DFT results

Task: estimate the HSE06 result for RbScCuN2 (P-4m2).
Answer: largest local magnetic moment (spin contribution) 0.440 μ_B

Q: What does LDA give for hcp zirconium (ε_biax = +1% in the (10-10) plane)?
A: The average DOS within approximately ±0.2 eV of the Fermi level is 1.095 states/eV per atom and the average Fermi velocity is 3.181 10⁵ m/s.

Q: What does PBEsol give for SbGaAs2 (R3m)?
A: The formation energy per atom is 0.06 eV/atom.

Q: What does PBE give for CdPbSe2 (P4/mmm)?
A: The average volume per atom is 26.8 Å3/atom.

Q: What does PET-OMat-S (machine-learned potential) give for MgHg4S5 (I-4m2)?
A: The Hill shear modulus is 17.08 GPa, the isotropic Young's modulus in the Voigt–Reuss–Hill (VRH) scheme is 46.00 GPa, the second-order elastic constant C11 is 79.78 GPa, the second-order elastic constant C12 is 28.03 GPa, the second-order elastic constant C13 is 43.88 GPa and the second-order elastic constant C33 is 59.73 GPa.

Task: estimate the PBE result for WC-type niobium mononitride.
Answer: average DOS within approximately ±0.2 eV of the Fermi level 0.114 states/eV per atom, direction-averaged ω_p 1.528 eV, intraband plasma frequency ω_p (E ∥ ab) 1.616 eV, Drude plasma frequency for light polarized along c 1.332 eV, product of resistivity and electron mean free path, averaged over directions 63.77 10⁻¹⁶ Ω m² and basal-plane resistivity scaling figure of merit (ρ_0λ) 57.52 10⁻¹⁶ Ω m²
Experimentally, NbN (Fm-3m) has a plasma energy of 10.6 eV (film, ellipsometry), a plasma energy of 7.17 eV (film, 295 K, Drude-Lorentz fit to published optical spectra) and a plasma energy of 9.15 eV (film, Drude-Lorentz fit to a published dielectric function).

Task: estimate the PBE result for IrCu2 (I4/mmm) (ε_biax = -1.5% in the (110) plane).
Answer: average DOS within approximately ±0.2 eV of the Fermi level 0.892 states/eV per atom and average Fermi velocity 3.765 10⁵ m/s

Q: What does BLYP give for InAlSb2 (P3m1)?
A: The average volume per atom is 35.1 Å3/atom.

Q: What does PBEsol give for Zr3Mo3GaSn (R3) (at 9 GPa)?
A: The computed band-gap energy is 0.00 eV.

Q: What does PBE give for TaWS2Se2 (P3m1) (ε_biax = +3% in the (0001) plane, all other strains zero)?
A: The average DOS within approximately ±0.2 eV of the Fermi level is 0.433 states/eV per atom.

Q: What does PBE0 give for Al4SbAs3 (P-43m)?
A: The computed band-gap energy is 2.10 eV.

Task: estimate the r²SCAN result for In4PAs3 (P-43m) (uniaxial [111] strain of +1.6%).
Answer: lowest q = 0 optical phonon frequency ν_opt (minus sign if imaginary) 56.65 cm^-1

Task: estimate the PBEsol result for MgAl3 (Cmmm) (ε_biax = +3% in the (001) plane, all other strains zero).
Answer: mean nearest-neighbor separation 2.953 Å, shortest Mg–neighbor distance in the first coordination shell 2.953 Å and distance from Mg to its farthest first-shell neighbor 2.995 Å

Task: estimate the r²SCAN result for InGa2Sb3 (P3m1).
Answer: lowest q = 0 optical phonon frequency ν_opt (minus sign if imaginary) 35.38 cm^-1

Q: What does LDA (VWN) give for TiCoNi2Al2 (P3m1)?
A: The average DOS within approximately ±0.2 eV of the Fermi level is 0.793 states/eV per atom.

Task: estimate the PBEsol result for CdCu5 (P6/mmm).
Answer: second-order elastic constant C33 224.7 GPa, second-order elastic constant C44 44.42 GPa, Poisson's ratio from the Hill-averaged bulk and shear moduli 0.335, longitudinal sound velocity v_l (polycrystalline) 4.645 km/s, speed of sound (shear waves, polycrystal) 2.317 km/s and Debye temperature from elastic constants 324.4 K